{"formula": "C₆H₁₁F₆N₂P", "sg": "#14", "case": "at 2 GPa", "xc": "r²SCAN+D3(BJ)", "lattice constant a [Å]": 8.256, "lattice parameter c [Å]": 13.00, "crystallographic density D_x [g/cm3]": 1.964, "average distance from each atom to its closest neighbor [Å]": 1.243, "minimum first-shell coordination distance d_min of C [Å]": 1.071, "longest C bond length in the first coordination shell [Å]": 1.089, "experiment": "C6H11F6N2P (P21/c): a = 8.627, b = 9.035, c = 13.469 Å (single crystal, 173 K, single-crystal X-ray diffraction, on the paper's own axes)"}
{"formula": "V₄O₉", "sg": "#62", "case": "uniaxial strain ∥ [010]: +1%", "xc": "r2SCAN", "lattice constant a [Å]": 17.42, "b lattice parameter [Å]": 3.657, "lattice parameter c [Å]": 9.451, "crystallographic density D_x [g/cm3]": 3.838, "average distance from each atom to its closest neighbor [Å]": 1.740, "minimum first-shell coordination distance d_min of O [Å]": 1.643, "experiment": "V4O9 (Pnma): a = 17.926, b = 3.631, c = 9.396 Å (diffraction, on the paper's own axes); unstrained V4O9 (orthorhombic, Pnma): density 3.77 g/cm³ (X-ray density)"}
{"formula": "ScAg₂O₄", "sg": "#88", "xc": "r2SCAN", "lattice constant a [Å]": 5.744, "lattice parameter c [Å]": 9.811, "crystallographic density D_x [g/cm3]": 6.662, "average distance from each atom to its closest neighbor [Å]": 2.086, "minimum first-shell coordination distance d_min of O [Å]": 2.064, "longest O bond length in the first coordination shell [Å]": 2.333}
{"formula": "K₄LiCuAsSb", "sg": "#8", "xc": "HSE06", "lattice constant a [Å]": 8.106, "b lattice parameter [Å]": 10.33, "lattice parameter c [Å]": 6.076, "crystallographic density D_x [g/cm3]": 2.765, "average distance from each atom to its closest neighbor [Å]": 2.931, "β (conventional cell) [deg]": 92.01}